Within BLYP, cubic boron phosphide (remark: without LO-TO splitting) is found to have a highest-frequency Γ mode without LO–TO splitting of 774 1/cm. Measurements on BP (F-43m) find a highest zone-centre phonon of 794 cm⁻¹ (zinc blende, 300 K, Raman scattering). Within r2SCAN+rVV10+SOC, Cu4Zn2Si2SeS7 [Pm] (remark: doubtful: it includes the strain energy of another functional's geometry) is found to have an enthalpy of formation of -0.69 eV atom⁻¹. Within DFT (PBEsol), Ti5Cr [Cmmm] is found to have an enthalpy of formation of 0.03 eV atom⁻¹. Within DFT (LDA), AlB2N3 [P63mc] (at a pressure of 12 GPa) is found to have an average volume per atom of 7.0 Å³ per atom. Within optB88-vdW, VNi2Al3 [P4/mmm] is found to have a density of states N(E) averaged over approximately EF ± 0.2 eV of 0.464 states/eV per atom. Within r2SCAN+SOC, YPdAg4 [F-43m] is found to have an enthalpy of formation of -0.23 eV atom⁻¹. Within BLYP, BaSrCa2Ni4Si4 [I4mm] (remark: doubtful: it includes the strain energy of another functional's geometry) is found to have an enthalpy of formation of -0.47 eV atom⁻¹. Within DFT (r2SCAN), Cu2MgSiSe2Te2 [C2] is found to have an average volume per atom of 24.7 Å³ per atom. Within PET-OMat-S+D3(BJ) (machine-learned potential), SbH [P21/m] is found to have an average volume per atom of 19.6 Å³ per atom. Within DFT (r2SCAN), Cu4TiTe4 [I-42m] (+1.5% [110] uniaxial strain) is found to have a computed band gap Eg of 1.07 eV. GaAl2N2Sb [P21] was studied in DFT (PBEsol), where its K0 equals 125 GPa. Within DFT (LDA), Mg5Y [Cmmm] (+3.6% [001]/[100] shear strain) is found to have a density of states N(E) averaged over approximately EF ± 0.2 eV of 0.622 states/eV per atom, a strain energy of 3.360 meV per atom and a τ of 1.289 GPa. Within r2SCAN+rVV10, CoBr3 (cobalt(III) bromide) [C2/m] is found to have an average volume per atom of 24.1 Å³ per atom. Within DFT (PBEsol), In2TlAl2Sb5 [Imm2] (at a pressure of 1.5 GPa) is found to have an average volume per atom of 31.7 Å³ per atom. KRuF6 (potassium hexafluororuthenate(V)) [P312] was studied in DFT (r2SCAN), where its lowest ω_opt(Γ) (< 0 if imaginary) equals 11.41 1/cm. Au4Li [I4/mmm] was studied in PET-OMat-S (machine-learned potential), where its lowest ω_opt(Γ) (< 0 if imaginary) equals 38.72 1/cm. Within DFT (PBEsol), Cd6SeTe5 [P3m1] (remark: without LO-TO splitting) is found to have a highest-frequency Γ mode without LO–TO splitting of 183 1/cm. Within DFT (r2SCAN), RbSnScF6 [P1] (remark: doubtful) is found to have a K0 of 20 GPa. Within hybrid DFT (HSE06), InAg [P63/mmc] is found to have an enthalpy of formation of 0.03 eV atom⁻¹. Within DFT (r2SCAN), Ti4WCo5 [P4/mmm] (remark: doubtful: it includes the strain energy of another functional's geometry) is found to have an enthalpy of formation of -0.24 eV atom⁻¹. Within PBEsol+DMFT, TaV2Ge6 [C222] is found to have a highest long-lived on-site d-electron moment in the paramagnetic (PM) phase of 0.310 Bohr magnetons, an instantaneous d-shell moment (maximum over sites) of 1.917 Bohr magnetons and an effective mass enhancement of 1.236. Within hybrid DFT (HSE06), YAlF6 [Fm-3m] is found to have an enthalpy of formation of -4.06 eV atom⁻¹. PdTeO4 [C2/c] was studied in DFT (PBEsol), where its ρ equals 5.116 g/cm³, its ⟨dNN⟩ equals 1.941 angstrom, its cell parameter a equals 8.526 angstrom, its lattice parameter c equals 6.491 angstrom and its lattice angle β of the conventional cell equals 92.48 degrees. Within DFT (PBEsol), Ti2NbAlC2 [P63mc] is found to have a lowest ω_opt(Γ) (< 0 if imaginary) of 73.90 1/cm, a basal-plane resistivity due to electron-phonon scattering at room temperature of 30.24 micro-ohm cm, a ρc (phonon-limited, 300 K) of 48.87 micro-ohm cm, a dimensionless electron–phonon coupling λel-ph of 0.248 and a 300 K electron mean free path of 7.269 nm. Within MACE-MPA-0 (machine-learned potential), NaCd2GaO4 [I-42m] is found to have a polycrystalline shear modulus in the Voigt-Reuss-Hill approximation of 24.02 GPa, a Young's modulus (Voigt–Reuss–Hill average) of 65.32 GPa, an elastic modulus C11 of 118.1 GPa, an elastic modulus C12 of 65.22 GPa, an elastic modulus C13 of 72.09 GPa and an elastic modulus C33 of 74.30 GPa. L21 MnRh2Sb was studied in DFT (r2SCAN) (remark: without LO-TO splitting), where its highest-frequency Γ mode without LO–TO splitting equals 206 1/cm. Within PET-MAD-S 1.6 (machine-learned potential), Nb4Mn [I4/m] ((001)-plane biaxial strain: +3%) is found to have a strain energy of 27.85 meV per atom and a ⟨σ∥⟩ (tension positive) of 8.410 GPa. HfPtGe [Pnma] was studied in DFT (PBEsol), where its average volume per atom equals 16.5 Å³ per atom. Within DFT (r2SCAN), Zr5W [C2/m] (on the lattice of Ta5W) is found to have a density of states N(E) averaged over approximately EF ± 0.2 eV of 1.130 states/eV per atom. Ba6TiO8 [Fm-3m] was studied in DFT (PBEsol), where its elastic modulus C44 equals 40.20 GPa, its ν_VRH equals 0.283, its longitudinal sound velocity vl (polycrystalline) equals 5.010 km s⁻¹, its isotropic aggregate VS equals 2.758 km s⁻¹ and its Debye characteristic temperature from elastic data equals 339.6 K. In3Ga2P4As [Imm2] ((001)-plane biaxial strain: -0.5%) was studied in SevenNet-0 (machine-learned potential), where its lowest ω_opt(Γ) (< 0 if imaginary) equals 47.77 1/cm. Within SevenNet-l3i5 (machine-learned potential), SnTaNbO6 [Cm] ((001)-plane biaxial strain: +1%) is found to have a lowest ω_opt(Γ) (< 0 if imaginary) of -81.67 1/cm.